- hexagonal Ag2V3S6Te (P-62m), +1.2% uniaxial strain along [1-100]: PET-OMat-S (machine-learned potential) volume 18.1 Å³ per atom; vs experimental value: unstrained Ag2V3S6Te (P-62m): volume = 17.74 Å³/atom (293 K, diffraction)
- orthorhombic Mg5ZnO6 (Cmmm), +1% biaxial strain in the (001) plane, other dimensions held: rigid-ion Morse (force field) energy relative to the unstrained cell 2.289 meV/atom, mean in-plane stress, positive in tension 3.764 GPa
- Ba2NiCl4I2 (I4/mmm): MACE-MPA-0 (machine-learned potential) volume 35.3 Å³ per atom
- monoclinic Hf2TiN3 (P2/m): PET-OMAD-S (machine-learned potential) volume 10.7 Å³ per atom
- tetragonal TiZrO4 (P-4m2): optB86b-vdW formation energy -3.38 eV per atom; vs experimental value: TiZrO4 (alloy, Pbcn): formation enthalpy = -2024 kJ/mol, or -3.497 eV/atom (298 K, oxide-melt solution calorimetry)
- monoclinic Ir4Pd4GeSi7 (Pm), +4.5% shear strain between [010] and [001]: PW91 density of states within about 0.4 eV of the Fermi level 0.236 states/eV per atom
- trigonal Zn4SSe2Te (P3m1): PET-MAD-S 1.6 (machine-learned potential) (remark: without LO-TO splitting) highest zone-center phonon 304 cm⁻¹
- Nd2Zn3Tl3 (Pmmm), +1.6% biaxial strain in the (010) plane: DFT-PBE magnetic moment 0.94 μB per atom
- rhombohedral AsI3, on the lattice of SbI3: r2SCAN+rVV10 calculated smallest direct gap 2.375 eV
- monoclinic InGaAl2Se6 (Cm), +2.4% biaxial strain in the (001) plane, other dimensions held: DFT (r2SCAN) calculated band gap 1.71 eV
- tetragonal Y2RhZn (P4/mmm), +3% biaxial strain in the (001) plane: MACE-MPA-0 (machine-learned potential) energy relative to the unstrained cell 16.46 meV/atom, mean in-plane stress, positive in tension 4.031 GPa
- hexagonal TiNbN2 (P-6m2), at 4 GPa: PET-OMAD-S (machine-learned potential) volume 9.7 Å³ per atom
- monoclinic Cd3HgZn2S6 (Cm), -1.2% uniaxial strain along [100]: DFT (r2SCAN) volume 23.4 Å³ per atom
- orthorhombic ZrNb5N6 (Cmmm): DFT (r2SCAN) longest distance from N to its first shell of neighbours 2.342 Å
- KCdI3 (Pm-3m): r2SCAN+rVV10 calculated band gap 0.15 eV
- NbCo2P (I41/amd): DFT-PBE formation energy -0.58 eV per atom
- In4GaBi5 (R3m), +2.25% biaxial strain in the (0001) plane: DFT-PBE lattice constant a 4.899 Å, lattice constant c 57.74 Å, density 6.532 g/cm³, mean distance to the nearest neighbour 2.933 Å, shortest distance from Bi to its first shell of neighbours 2.805 Å, longest distance from Bi to its first shell of neighbours 2.986 Å
- cubic HfMo (Pm-3m), on the lattice of TiMo: MS2 density of states within about 0.2 eV of the Fermi level 1.432 states/eV per atom, mean Fermi velocity 5.131 10⁵ m/s
- monoclinic Nb2VN3 (C2/m), +2% biaxial strain in the (001) plane: DFT (r2SCAN) longest distance from Nb to its first shell of neighbours 2.229 Å, strain normal to the (001) plane -1.238 %
- NbMoSSe3 (P3m1), +1% uniaxial strain along [1-100]: PBE+D3(BJ) volume 19.8 Å³ per atom
- trigonal NaLiS2 (P3m1), P3m1 order with 75% unlike pairs: PBE+D4 (remark: doubtful: it includes the strain energy of another functional's geometry) formation energy -0.97 eV per atom
- tetragonal CuSn5O6 (P4mm): rev-vdW-DF2 density 6.077 g/cm³, mean distance to the nearest neighbour 2.170 Å, lattice constant a 3.842 Å, lattice constant c 13.94 Å, mean distance from the Cu site to its 4 nearest neighbours 1.953 Å
- rhombohedral InGa4P3As2 (R3m), +2% biaxial strain in the (10-10) plane, other dimensions held: MACE-MPA-0+D3(BJ) (machine-learned potential) energy relative to the unstrained cell 9.752 meV/atom, mean in-plane stress, positive in tension 3.338 GPa
- β-Ge3N4, started as P63/m: DFT-PBEsol lattice constant a 8.094 Å, lattice constant c 3.098 Å, density 5.176 g/cm³, mean distance to the nearest neighbour 1.846 Å, shortest distance from Ge to another atom 1.843 Å; vs experimental value: a = 8.032, c = 3.078 Å (β); Ge3N4 (rhombohedral, R-3): density = 5.29 g/cm³ (X-ray)
- Sb2Te3, sheet, +1.6% uniaxial strain along a shortest lattice vector: DFT-PBEsol ionization energy 4.96 eV
- perovskite KNiF3: DFT (r2SCAN) (remark: doubtful; without LO-TO splitting) highest zone-center phonon 472 cm⁻¹; vs experimental value: highest zone-centre phonon = 446 cm⁻¹ (cubic perovskite, infrared-active stretching mode, infrared spectroscopy)
- WMoSe3Te, 2D slab, -0.75% uniaxial strain in its plane, at right angles to a shortest lattice vector: HSE06@PBE calculated smallest direct gap 1.828 eV
- tetragonal Pb2ZrSnO6 (P4/mmm): SevenNet-0 (machine-learned potential) volume 14.5 Å³ per atom
- tetragonal Sr2TiVO6 (P4/mmm): SevenNet-l3i5 (machine-learned potential) volume 12.1 Å³ per atom
- rhombohedral RbAsF6 (R-3), at 6 GPa: GW (G0W0@PBE) calculated band gap 9.78 eV
- trigonal PbMgS2 (P3m1): DFT (LDA) elastic constant C11 54.06 GPa, elastic constant C12 34.03 GPa, elastic constant C13 36.13 GPa, elastic constant C33 79.11 GPa, elastic constant C44 -66.21 GPa
- trigonal Si2CGe (P3m1): DFT (r2SCAN) (remark: doubtful: it includes the strain energy of another functional's geometry) formation energy 0.36 eV per atom